Calculated properties

We ran r2SCAN meta-GGA on the (1 1 0) facet of Pb3SSeTe in I4mm, no. 107 (9.3 Å thick film) (remark: doubtful: it includes the strain energy of another functional's geometry) and found that its γ_surf is 0.23 J m⁻².
We ran r2SCAN meta-GGA on Cd substituting for In in rock-salt InP in Fm-3m (1 in 16) and found that its lattice parameter a is 5.493 angstrom, its mean dopant-site bond length (CN = 6) is 2.783 angstrom and its lattice volume change on a per-atom basis is -0.055 %.
When Ge2Sb2SeTe4 in Cm, no. 8 is calculated with DFT (PBEsol), the formation energy per atom is -0.08 eV atom⁻¹.
We ran revPBE on a Ga_{Ge} center in cristobalite-type GeO2 in P4_12_12, no. 92 (x_Ga = 25%) and found that its total magnetic moment per cell is 1 μB and its highest spin moment of any atom is 0.224 μB.
When the (1 1 0) facet of Li2PdIn in F-43m, no. 216 (8.9 Å thick film) is calculated with PW91 (remark: doubtful: it includes the strain energy of another functional's geometry), the γ_surf is 0.83 J m⁻².
We ran HSE06@PBE on the (10-10) facet of wurtzite ZnS (6.6 Å thick film) and found that its electron affinity is 3.20 eV. Measurements on ZnS (zincblende, F-43m) find an electron affinity of 3.9 eV.
When GaTeCl in Pnnm, no. 58 is calculated with PET-MAD-S 1.6+D3(BJ) (machine-learned potential), the formation energy per atom is -0.89 eV atom⁻¹.
When La3Sc in Pm-3m, no. 221 is calculated with MACE-MPA-0 (machine-learned potential), the bulk modulus B0 is 32 GPa.
We ran r2SCAN meta-GGA on SnSiC2 in Imm2, no. 44 and found that its volume per atom is 13.9 Å3/atom.
When the (0 0 1) facet of anatase-type SnO2 (15.6 Å thick film) is calculated with LAK, the ionization energy is 6.65 eV. As measured, SnO2 (rutile, P42/mnm) has an ionisation energy of 8.5 eV.
When the (0 1 0) facet of SnSiO4 in Cmmm, no. 65 (6.4 Å thick film) is calculated with DFT (PBE), the ionization energy is 7.32 eV.
When the (11-20) facet of Ga5P3As2 in R3m, no. 160 (5.9 Å thick film) is calculated with PBE0, the electron affinity is 4.31 eV.
We ran DFT (PBEsol) on a neutral As-on-Al antisite (site 2 of 3) in Ga2Al3AsSb4 in Cm (30-atom cell) and found that its mean radial displacement of the defect's first coordination shell (positive outward) is 0.111 angstrom and its largest displacement of a host atom is 0.173 angstrom.
When Hf2SnGeSi4O16 in P-4m2, no. 115 is calculated with SevenNet-l3i5 (machine-learned potential), the formation energy per atom is -2.55 eV atom⁻¹.
We ran DFT (PBEsol) on CsRbZrF6 in P3m1, no. 156 and found that its crystal density is 4.274 g cm⁻³, its average nearest-neighbour interatomic distance is 2.225 angstrom, its lattice parameter a is 6.236 angstrom, its lattice parameter c is 4.887 angstrom, its average distance from Cs to its 12 nearest neighbors is 3.128 angstrom and its average distance from Rb to its 12 nearest neighbors is 3.128 angstrom.
We ran SevenNet-l3i5 (machine-learned potential) on Hf4Te3SO20 in Pm, no. 6 and found that its volume per atom is 17.9 Å3/atom.
When SiGeS2Se2 in P1, no. 1 is calculated with PET-OMAD-S+D3(BJ) (machine-learned potential), the Hill shear modulus is 17.82 GPa, the polycrystalline Young's modulus (Hill) is 43.60 GPa, the frequency of the highest optical mode at Γ in the computed cell is 523.6 cm⁻¹, the mixing energy relative to GeSSe and SiSSe in the Pc structure is -2.793 meV atom⁻¹, the ν_VRH is 0.223 and the longitudinal wave speed cL in a polycrystal is 3.539 km s⁻¹.
When the (0 1 0) facet of WTiO4 in Cmmm, no. 65 (6.9 Å thick film) is calculated with r2SCAN meta-GGA, the γ_surf is 0.95 J m⁻².
When SnAu2Ag4In5 in Cm, no. 8 is calculated with SCAN (remark: doubtful: it includes the strain energy of another functional's geometry), the mixing energy relative to Au3Ag4In5 and Sn3Ag4In5 in the Cm structure is 32.43 meV atom⁻¹.
When a two-dimensional structure of MoReSe4 in Cm, no. 8 (N = 2 layers) is calculated with DFT (PBEsol), the work function φ is 4.19 eV.
When a two-dimensional structure of As2Se3 in C2/m, no. 12 (N = 2 layers) is calculated with PBEsol+D3, the electron affinity is 4.29 eV.
When the (1 1 0) facet of In2O3 in C2/m, no. 12 (12.7 Å thick film) is calculated with DFT (PBEsol), the ionization energy is 6.02 eV. In the lab, In2O3 (Ia-3) shows an ionisation energy of 8.15 eV.
When Ag substituting for Pb (site 1 of 3) in PbGe in P3m1 (1 in 12) is calculated with optB88-vdW, the DOS within ~0.4 eV of EF is 0.401 states/eV per atom.
We ran PBE+D3(BJ) on a two-dimensional structure of W2MoS4Se2 in Cm, no. 8 (1-layer-thick film) (remark: doubtful) and found that its electron effective mass is 0.48 mₑ.
We ran DFT-LDA on a sheet of NbSnPtSe5S (remark: doubtful) and found that its DOS within ~0.4 eV of EF is 0.412 states/eV per atom.
We ran DFT (PBEsol) on the (11-20) surface of CdBe4S3Se2 in R3m (7.2 Å film) and found that its ionization energy is 6.04 eV.
We ran DFT (PBE) on a neutral Si vacancy (site 1 of 2) in GeSi2N4 in P21/m (28-atom cell) and found that its mean radial displacement of the defect's first coordination shell (positive outward) is 0.111 angstrom and its largest displacement of a host atom is 0.136 angstrom.
When Al3GaAs4 in P-43m, no. 215 is calculated with DFT (PBE), the formation energy per atom is -0.45 eV atom⁻¹.
We ran PBE+D3(BJ) on Ga4TeSSe2 in P3m1, no. 156 and found that its volume per atom is 25.0 Å3/atom.
We ran r2SCAN meta-GGA on the (11-20) facet of GaAl4P4As in R3m, no. 160 (5.8 Å thick film) and found that its theoretical band-gap energy is 0.70 eV.
When a two-dimensional structure of α-TiCl3 (1-layer-thick film) is calculated with rev-vdW-DF2, the average nearest-neighbour interatomic distance is 2.414 angstrom, the thickness between the outermost atoms is 2.813 angstrom and the lattice parameter a is 5.953 angstrom.
We ran DFT (PBE) on a Sb_{Te} center in Cd2Zn2S3Te in P3m1, no. 156 (site fraction 1/4) (remark: doubtful: the moment doesn't fit the electron count, so bands are partly filled on this k-mesh) and found that its total magnetic moment per cell is 0.670 μB and its highest spin moment of any atom is 0.144 μB.